First-principles data

Experiment gives Re2Al (I4/mmm) a = 2.98, c = 9.58 Å (powder). According to DFT-PBEsol, Re2Al (I4/mmm) has a lattice constant a of 2.972 Å and a lattice constant c of 9.577 Å.

At the r2SCANh level, Pb2Nb2O3(SeO3)4 (C2/c) shows a lattice constant a of 26.614 Å, a lattice constant b of 7.054 Å, a lattice constant c of 7.690 Å and a cell angle β of 94.44 degrees.

Experiment gives NiSO4 (Cmcm) a = 5.155, b = 7.842, c = 6.338 Å (diffraction, on the paper's own axes). At the r2SCANh level, nickel sulfate (Cmcm) shows a lattice constant a of 5.151 Å, a lattice constant b of 7.836 Å and a lattice constant c of 6.295 Å.

In experiments on YbAgGe (P-62m), a = 7.05, c = 4.14 Å (ZrNiAl type, 298 K). At the DFT-PBEsol level, YbAgGe (P-62m) shows a lattice constant a of 7.011 Å and a lattice constant c of 4.207 Å.

As measured, CoGa3 (P42/mnm) has a = 6.23, c = 6.431 Å (diffraction). At the rev-vdW-DF2 level, CoGa3 (P4_2/mnm) shows a lattice constant a of 6.234 Å and a lattice constant c of 6.448 Å.

When AlP (F-43m) is measured, a = 5.451 Å (cubic). According to BLYP, zinc-blende AlP (F-43m) has a lattice constant a of 5.562 Å.

As measured, ZrSiS (P4/nmm) has a = 3.544 Å (tetragonal). According to vdW-DF3-opt2, ZrSiS (P4/nmm) has a lattice constant a of 3.546 Å and a lattice constant c of 8.062 Å.

Experiment gives Co2TiGa (Fm-3m) a = 5.85 Å. At the vdW-DF2 level, L21 Co2TiGa shows a lattice constant a of 5.958 Å.

When TiRh (P4/mmm) is measured, a = 2.951, c = 3.354 Å (diffraction). According to BEEF-vdW, TiRh (P4/mmm) has a lattice constant a of 2.976 Å and a lattice constant c of 3.412 Å.

Experiment gives BaTm2CuO5 (Pnma) a = 12.095, b = 5.6, c = 7.06 Å (diffraction, on the paper's own axes). According to r2SCANh, BaTm2CuO5 (Pnma) has a lattice constant a of 11.979 Å, a lattice constant b of 5.582 Å and a lattice constant c of 7.029 Å.

As measured, CsSmCdSe3 (Cmcm) has a = 4.3, b = 15.779, c = 11.201 Å (153 K, diffraction, on the paper's own axes). At the B3LYP level, CsSmCdSe3 (Cmcm) shows a lattice constant a of 4.423 Å, a lattice constant b of 16.631 Å and a lattice constant c of 11.547 Å.

In the lab, MoO2 (P21/c) shows a = 4.86, c = 2.79 Å (distorted rutile, rutile-type subcell of distorted form, on the paper's own axes). At the vdW-DF3-opt2 level, tugarinovite (molybdenum dioxide) shows a lattice constant a of 5.549 Å, a lattice constant b of 4.878 Å, a lattice constant c of 5.639 Å and a cell angle β of 120.09 degrees.

In experiments on LuAl2 (Fd-3m), a = 7.744 Å (powder XRD). At the DFT (LDA) level, cubic Laves phase LuAl2 (Fd-3m) shows a lattice constant a of 7.590 Å.

Experiment gives YPO4 (I41/amd) a = 6.885, c = 5.982 Å. According to MS2, xenotime yttrium phosphate (I4_1/amd) has a lattice constant a of 6.905 Å and a lattice constant c of 6.012 Å.

In the lab, Ba2ZnWO6 (Fm-3m) shows a = 8.122 Å (experimental value quoted from Iwakura et al.). According to rev-vdW-DF2, Ba2ZnWO6 (Fm-3m) has a lattice constant a of 8.137 Å.

When MnTiO3 (R-3) is measured, a = 5.14, c = 14.36 Å (E2_2 (ilmenite type)). At the optB86b-vdW level, ilmenite-type manganese titanate shows a lattice constant a of 5.107 Å and a lattice constant c of 14.171 Å.